PBEsol predicts that Pt₂CuAl (space group P3m1) has a ρ_calc of 14.25 g/cm^3, an average nearest-neighbor distance ⟨d_NN⟩ of 2.556 Å, a lattice parameter a of 2.769 Å, a unit cell dimension c of 8.437 Å and an average distance from the Pt site to its 12 nearest neighbors of 2.755 Å.
PBEsol gives NaLi3Br4 (space group Pm-3m) a ρ_calc of 3.489 g/cm^3, an average nearest-neighbor distance ⟨d_NN⟩ of 2.786 Å, a lattice parameter a of 5.572 Å, a mean bond length at the Na site for 6-fold coordination of 2.786 Å and a mean bond length at the Li site for 6-fold coordination of 2.786 Å.
PBEsol predicts that Sc₃TiN₄ (space group Pm3̄m) has a ρ_calc of 4.663 g/cm^3, an average nearest-neighbor distance ⟨d_NN⟩ of 2.199 Å, a lattice parameter a of 4.397 Å, a mean bond length at the Ti site for 6-fold coordination of 2.199 Å and a mean bond length at the Sc site for 6-fold coordination of 2.199 Å.
PBEsol predicts that LiIrAl₂ (space group Fm3̄m) has a ρ_calc of 7.805 g/cm^3, an average nearest-neighbor distance ⟨d_NN⟩ of 2.596 Å, a lattice parameter a of 5.995 Å and an average distance from the Al site to its 8 nearest neighbors of 2.596 Å. In experiments on it, a = 6.006 Å (diffraction).
PBEsol gives Ti₃CdN (space group Pm3̄m) a ρ_calc of 6.342 g/cm^3, an average nearest-neighbor distance ⟨d_NN⟩ of 2.239 Å, a lattice parameter a of 4.135 Å and an average distance from the Ti site to its 2 nearest neighbors of 2.067 Å.
PBEsol gives Ba₂ZnN₂ (space group I4/mmm) a ρ_calc of 5.610 g/cm^3, an average nearest-neighbor distance ⟨d_NN⟩ of 2.130 Å, a lattice parameter a of 4.124 Å, a unit cell dimension c of 12.81 Å and an average distance from the Ba site to its 5 nearest neighbors of 2.855 Å. Experiment gives Ba2ZnN2 (I4/mmm) a = 4.152, c = 13.055 Å (diffraction).
PBEsol predicts that SnSi₂ (space group I4̄m2) has a ρ_calc of 3.963 g/cm^3, an average nearest-neighbor distance ⟨d_NN⟩ of 2.487 Å, a lattice parameter a of 4.096 Å, a unit cell dimension c of 17.47 Å and an average distance from the Sn site to its 4 nearest neighbors of 2.566 Å.
PBEsol gives rock-salt SrS (+0.5% uniaxial strain along [001]) a ρ_calc of 3.726 g/cm^3, an average nearest-neighbor distance ⟨d_NN⟩ of 2.982 Å, a shortest Sr–X distance (X in the first shell) of 2.982 Å, a maximum distance from Sr to its first-shell neighbors of 2.999 Å and an average Poisson strain of -0.066 %. Experimentally, unstrained SrS (Fm-3m) has a density of 3.643 g/cm³.
PBEsol predicts that NbWGe₄ (space group P4/mmm) has a ρ_calc of 10.20 g/cm^3, an average nearest-neighbor distance ⟨d_NN⟩ of 2.713 Å, a lattice parameter a of 3.330 Å, a unit cell dimension c of 8.327 Å and an average distance from the Nb site to its 10 nearest neighbors of 2.747 Å.
r2SCAN predicts that TiGe (space group P6₃/mmc) has a ρ_calc of 4.680 g/cm^3, an average nearest-neighbor distance ⟨d_NN⟩ of 2.519 Å, a lattice parameter a of 4.427 Å, a unit cell dimension c of 5.038 Å and an average distance from the Ti site to its 4 nearest neighbors of 2.538 Å. In experiments on TiGe (orthorhombic, Pmm2), the density is 5.86 g/cm³.
r2SCAN predicts that antiperovskite K₃AuO (-0.5% biaxial strain in the (001) plane) has a ρ_calc of 3.868 g/cm^3, an average nearest-neighbor distance ⟨d_NN⟩ of 2.820 Å, a shortest K–X distance (X in the first shell) of 2.601 Å, a maximum distance from K to its first-shell neighbors of 2.619 Å and an out-of-plane strain ε_⊥ for the (001) orientation of 0.178 %.
PBEsol predicts that Li₄SeS (space group P4/mmm) has a ρ_calc of 2.361 g/cm^3, an average nearest-neighbor distance ⟨d_NN⟩ of 2.493 Å, a mean bond length at the S site for 8-fold coordination of 2.483 Å and a mean bond length at the Se site for 8-fold coordination of 2.542 Å.
PBEsol gives YNiSb (space group F-43m) (+1.5% uniaxial strain along [001]) a ρ_calc of 7.188 g/cm^3, an average nearest-neighbor distance ⟨d_NN⟩ of 2.724 Å, a shortest Sb–X distance (X in the first shell) of 2.724 Å, a maximum distance from Sb to its first-shell neighbors of 2.724 Å and an average Poisson strain of -0.270 %.
PBEsol gives TiWN₂ (space group P6̄m2) a ρ_calc of 11.08 g/cm^3, an average nearest-neighbor distance ⟨d_NN⟩ of 2.139 Å, a lattice parameter a of 2.842 Å, a unit cell dimension c of 5.565 Å and an average distance from the W site to its 6 nearest neighbors of 2.127 Å.
PBEsol predicts that half-Heusler LuPdSb (space group F4̄3m) has a ρ_calc of 10.04 g/cm^3, an average nearest-neighbor distance ⟨d_NN⟩ of 2.787 Å, a lattice parameter a of 6.436 Å and an average distance from the Pd site to its 8 nearest neighbors of 2.787 Å. In experiments on it, a = 6.452 Å (polycrystal, powder X-ray diffraction).
PBEsol predicts that LaLiGe (space group P63mc) has a ρ_calc of 5.331 g/cm^3, an average nearest-neighbor distance ⟨d_NN⟩ of 2.801 Å, a lattice parameter a of 4.528 Å, a unit cell dimension c of 7.665 Å and an average distance from the Li site to its 3 nearest neighbors of 2.635 Å.
PBEsol gives rhombohedral NaNbO₃ (space group R3c) a ρ_calc of 4.555 g/cm^3, an average nearest-neighbor distance ⟨d_NN⟩ of 1.998 Å, a lattice parameter a of 5.494 Å, a unit cell dimension c of 13.71 Å and an average distance from the Na site to its 6 nearest neighbors of 2.482 Å. As measured, it has a = 5.486, c = 13.73 Å (84 K, diffraction). As measured, NaNbO3 (lueshite, Pbcm) has a density of 4.44 g/cm³.
r2SCAN gives Li₃Au (space group Fm3̄m) (+1.5% uniaxial strain along [001]) a ρ_calc of 5.900 g/cm^3, an average nearest-neighbor distance ⟨d_NN⟩ of 2.710 Å, a shortest Li–X distance (X in the first shell) of 2.710 Å, a maximum distance from Li to its first-shell neighbors of 2.710 Å and an average Poisson strain of -0.687 %.
PBEsol predicts that Sn₃Ge₅ (space group P4̄3m) has a ρ_calc of 5.511 g/cm^3, an average nearest-neighbor distance ⟨d_NN⟩ of 2.554 Å, a lattice parameter a of 6.007 Å, a mean bond length at the Ge site for 4-fold coordination of 2.583 Å and a mean bond length at the Sn site for 4-fold coordination of 2.635 Å.
PBEsol gives NaCl-type SrSe (-3.6% biaxial strain in the (001) plane) a ρ_calc of 4.943 g/cm^3, an average nearest-neighbor distance ⟨d_NN⟩ of 2.989 Å, a shortest Se–X distance (X in the first shell) of 2.989 Å, a maximum distance from Se to its first-shell neighbors of 3.132 Å and an out-of-plane strain ε_⊥ for the (001) orientation of 1.018 %. When unstrained SrSe (Fm-3m) is measured, the density is 4.54 g/cm³.
r2SCAN gives CaGaO (space group P4/nmm) a ρ_calc of 4.228 g/cm^3, an average nearest-neighbor distance ⟨d_NN⟩ of 2.442 Å, a lattice parameter a of 3.332 Å, a unit cell dimension c of 8.901 Å and an O-site bond distance averaged over the first neighbor shell of 2.354 Å.
r2SCAN gives Al (space group R3̄m) a ρ_calc of 1.920 g/cm^3, an average nearest-neighbor distance ⟨d_NN⟩ of 2.608 Å, a lattice parameter a of 7.091 Å, a unit cell dimension c of 19.29 Å and an Al-site bond distance averaged over the first neighbor shell of 2.687 Å. Experiment gives Al (phase not stated) a density of 2.7 g/cm³ (293 K, cubic).
PBEsol gives zinc-blende CdSe (-0.8% uniaxial strain along [001]) a ρ_calc of 5.636 g/cm^3, an average nearest-neighbor distance ⟨d_NN⟩ of 2.636 Å, a shortest Se–X distance (X in the first shell) of 2.636 Å, a maximum distance from Se to its first-shell neighbors of 2.636 Å and an average Poisson strain of 0.339 %. In experiments on unstrained CdSe (zinc blende, F-43m), the density is 5.66 g/cm³.
r2SCAN predicts that KTaO3 (space group Pm-3m) (-3% uniaxial strain along [001]) has a ρ_calc of 7.122 g/cm^3, an average nearest-neighbor distance ⟨d_NN⟩ of 2.136 Å, a shortest O–X distance (X in the first shell) of 1.938 Å, a maximum distance from O to its first-shell neighbors of 2.008 Å and an average Poisson strain of 0.486 %. In experiments on unstrained KTaO3 (cubic, Pm-3m), the density is 7.015 g/cm³ (single crystal).
PBEsol predicts that BeCdZnTe₃ (space group P3m1) has a ρ_calc of 5.641 g/cm^3, an average nearest-neighbor distance ⟨d_NN⟩ of 2.562 Å, a lattice parameter a of 4.270 Å, a unit cell dimension c of 10.62 Å and an average distance from the Cd site to its 4 nearest neighbors of 2.757 Å.
PBEsol predicts that In2NP (space group P-4m2) has a ρ_calc of 5.694 g/cm^3, an average nearest-neighbor distance ⟨d_NN⟩ of 2.294 Å, a lattice parameter a of 3.846 Å, a unit cell dimension c of 5.414 Å and an average distance from the In site to its 4 nearest neighbors of 2.359 Å.
PBEsol gives W₂Al₃ (space group I4/mmm) a ρ_calc of 9.794 g/cm^3, an average nearest-neighbor distance ⟨d_NN⟩ of 2.645 Å, a lattice parameter a of 3.323 Å, a unit cell dimension c of 13.78 Å and an average distance from the W site to its 14 nearest neighbors of 2.889 Å.
PBEsol predicts that famatinite-type InGa3P4 (space group I-42m) has a ρ_calc of 4.362 g/cm^3, an average nearest-neighbor distance ⟨d_NN⟩ of 2.377 Å, a lattice parameter a of 5.549 Å, a unit cell dimension c of 11.08 Å and an average distance from the Ga site to its 4 nearest neighbors of 2.364 Å.
r2SCAN predicts that TiNbCN (space group Pmm2) has a ρ_calc of 6.431 g/cm^3, an average nearest-neighbor distance ⟨d_NN⟩ of 2.205 Å, a lattice parameter a of 2.786 Å, a lattice parameter b of 2.989 Å, a unit cell dimension c of 5.172 Å and an average distance from the Ti site to its 6 nearest neighbors of 2.213 Å.
PBEsol gives In₃GaP₄ (space group P4̄3m) a ρ_calc of 4.658 g/cm^3, an average nearest-neighbor distance ⟨d_NN⟩ of 2.443 Å, a lattice parameter a of 5.767 Å, a mean bond length at the In site for 4-fold coordination of 2.536 Å and a mean bond length at the Ga site for 4-fold coordination of 2.387 Å.
PBEsol predicts that AlNbO4 (space group C2/c) has a ρ_calc of 5.420 g/cm^3, an average nearest-neighbor distance ⟨d_NN⟩ of 1.854 Å, a lattice parameter a of 6.269 Å, a lattice parameter b of 10.06 Å, a unit cell dimension c of 4.703 Å and a lattice parameter β (conventional cell) of 130.6 °.
PBEsol gives NaZnGe (space group P4/nmm) a ρ_calc of 4.485 g/cm^3, an average nearest-neighbor distance ⟨d_NN⟩ of 2.726 Å, a lattice parameter a of 3.982 Å, a unit cell dimension c of 7.519 Å and an average distance from the Zn site to its 8 nearest neighbors of 2.700 Å.